Calculated properties

Task: estimate the DFT-HSE06 result for an isolated sheet of Ga3In3S3TeSe2 (remark: doubtful).
Answer: conduction band minimum below the vacuum level 3.30 eV

Task: estimate the DFT-PBE result for the (101) surface of L10 FePt (space group P4/mmm) (8.7 Å film) (remark: doubtful: it includes the strain energy of another functional's geometry).
Answer: surface energy γ 1.94 J m⁻²

Task: estimate the DFT-PBEsol result for a substitutional Cr impurity at the Fe site in L10 FeNi (space group P4/mmm) (dopant: Cr, 12.5%) (remark: doubtful).
Answer: unit-cell edge length a 2.453 Å, unit-cell parameter c 3.570 Å, ⟨d⟩ from the doped site to its 12 NNs 2.469 Å and relative change in volume per atom -0.458 %

Q: What does DFT-PBEsol give for AlInB2Sb4 (space group Cm)?
A: The enthalpy of formation is 0.39 eV atom⁻¹.

Task: estimate the DFT-r2SCAN result for the sodium ytterbium sulfide NaYbS2 (space group R-3m).
Answer: volume 21.6 Å³ per atom
When it is measured, the volume is 22.07 Å³/atom (diffraction).

Q: What does DFT-PBEsol give for Te(0001) (space group P3121) (8.0 Å slab)?
A: The work function Φ is 4.95 eV.
In experiments on Te (hexagonal, P3121), the work function is 4.95 eV.

Q: What does DFT-PBE give for zinc-blende BiIn(110) (14.5 Å slab) (remark: doubtful)?
A: The density of states within about 0.2 eV of the Fermi energy is 0.052 states/eV per atom.

Task: estimate the MACE-MPA-0+D3(BJ) (machine-learned potential) result for the lithium aluminum gallium sulfide Li3Al2GaS6 (space group C2).
Answer: isotropic shear modulus μ (Hill approximation) 18.43 GPa, polycrystalline Young's modulus (Hill) 45.06 GPa, maximum phonon frequency at Γ (simulation cell) 523.2 cm-1 and energy relative to the composition-weighted average of LiAlS2 and LiGaS2 in their P-4m2 forms -0.366 meV/atom

Q: What does DFT-r2SCAN give for the (100) surface of D023 ZrAl3 (space group I4/mmm) (6.0 Å film)?
A: The surface energy γ is 1.84 J m⁻².

Q: What does MACE-MPA-0 (machine-learned potential) give for HfZr2CN2 (space group P3m1)?
A: The isotropic shear modulus μ (Hill approximation) is 162.2 GPa, the polycrystalline Young's modulus (Hill) is 402.7 GPa, the elastic modulus C11 is 472.6 GPa, the elastic modulus C12 is 149.2 GPa, the elastic modulus C13 is 164.0 GPa and the elastic modulus C33 is 437.0 GPa.

Task: estimate the r²SCAN+rVV10 result for a (11-20)-oriented surface of lead silicide Pb3Si5 (space group R3m) (10.7 Å slab) (remark: doubtful: it includes the strain energy of another functional's geometry).
Answer: surface energy γ 0.86 J m⁻²

Q: What does DFT-PBEsol give for a (100)-oriented surface of cadmium zinc sulfide Cd2ZnS3 (space group C2) (6.0 Å slab)?
A: The average nearest-neighbor distance ⟨dNN⟩ is 2.337 Å, the height difference between the highest and lowest nuclei in the film is 4.365 Å and the shortest nearest-neighbor distance is 2.255 Å.

Q: What does DFT (LDA) give for a neutral Te vacancy (site 3 of 3) in ordered ZrSe0.5Te1.5 (space group P3m1) (24-atom cell, μi = μi(pure element)) (remark: doubtful: it includes the strain energy of another functional's geometry)?
A: The E_f is 1.23 eV.

Q: What does DFT-PBEsol give for Mg2Na4SeS3 (space group Fmm2)?
A: The polycrystalline transverse sound velocity is 2.454 km s⁻¹ and the Debye temperature derived from elastic moduli is 277.9 K.

Task: estimate the DFT-PBEsol result for intermetallic NbW2(100) (space group I4/mmm) (6.4 Å slab) (remark: doubtful: it includes the strain energy of another functional's geometry).
Answer: surface energy γ 3.80 J m⁻²

Q: What does DFT-PBEsol give for rutile SnO2(100) (space group P42/mnm) (7.2 Å slab)?
A: The conduction band minimum below the vacuum level is 6.32 eV.
In the lab, SnO2 (P42/mnm) shows an electron affinity of 4.3 eV.